Within HSE06@PBE, Ga2InPAs2 (space group Imm2) (-3% biaxial strain parallel to (001)) is found to have a calculated energy gap of 1.18 eV.
Within LDA, intermetallic Au3AgIn (space group P3m1) is found to have a lowest zone-center optical phonon frequency (negative if imaginary) of 58.52 cm-1.
Within r2SCAN, Mo4SSeTe6 (space group Pm) (uniaxial strain ε = +1.5% along [010]) is found to have an effective mass of electrons of 0.61 m₀.
Within LDA, the strontium manganese titanium selenide SrMnTiSe4 (space group Imma) is found to have a magnetic moment per atom of 0.70 Bohr magnetons per atom.
Within rev-vdW-DF2, ordered W0.5Mo0.5O3 (space group P21/m) (uniaxial strain ε = -2.4% along [010]) is found to have a longest W–X distance (X = first-shell neighbor) of 2.070 Å and an average Poisson strain of 1.319 %.
A 2D sheet of niobium selenide NbSe2 (fixed NbS2 cell) was studied in PBE, where its mean nearest-neighbour distance equals 2.589 Å, its distance between the outermost atomic planes equals 3.449 Å and its mean distance between the selenium site and the 3 closest atoms equals 2.589 Å.
Ge2Sb2S2Te3 (space group Cm) was studied in SevenNet-0 (machine-learned potential), where its heat of formation equals -0.11 eV per atom.
InSbSe2Te (space group R3m) was studied in PET-OMat-S+D3(BJ) (machine-learned potential), where its lowest zone-center optical phonon frequency (negative if imaginary) equals 53.14 cm-1.
Within PBEsol, intermetallic Nb2AgCu3 (space group P3m1) is found to have a heat of formation of 0.21 eV per atom.
Within HSE06, ordered Zr0.5Ti0.5I4 (space group C2) (under biaxial strain of -1.5% in the (100) plane, other dimensions fixed) is found to have a calculated Eg^dir of 1.999 eV.
A 2D sheet of Mo2W2S5Se3 (uniaxial strain εyy = +1.2%, y in-plane and ⊥ shortest lattice vector) was studied in r2SCAN, where its transverse in-plane strain ε_trans equals -0.261 %.
Within PBE, the copper indium fluoride CuInF4 (space group R-3m) is found to have a crystal density of 5.462 g/cc, a mean nearest-neighbour distance of 2.216 Å, a cell parameter a of 3.854 Å, a lattice parameter c of 18.03 Å and a mean distance between the indium site and the 8 closest atoms of 2.245 Å.
Zr2CS MAX phase (at a pressure of 7.5 GPa) was studied in PBEsol, where its mean density of states in a window of roughly ±0.2 eV centred on EF equals 0.185 states/eV per atom.
Within SevenNet-l3i5 (machine-learned potential), In2Mg3O5F2 (space group I4/mmm) is found to have a K0 of 122 GPa.
beta-quartz GeO2 (space group P6222) was studied in r2SCAN, where its lowest zone-center optical phonon frequency (negative if imaginary) equals -112.3 cm-1, its direction-averaged optical dielectric constant equals 2.602, its zero-frequency electronic refractive index (directional average) equals 1.613 and its birefringence n∥ − n⊥ relative to the optic axis equals 0.010. Measurements on GeO2 (P42/mnm) find an electronic permittivity of 4.1 (in the basal plane). Measurements on GeO2 (amorphous) find a refractive index of 1.607 (at 589 nm). Measurements on GeO2 (hexagonal, P3121) find a size of the birefringence of 0.04.
intermetallic Ni3Sn2Bi2 (space group C2/m) was studied in PBEsol, where its smallest first-neighbour distance of bismuth equals 2.597 Å and its longest Bi–X distance (X = first-shell neighbor) equals 2.796 Å.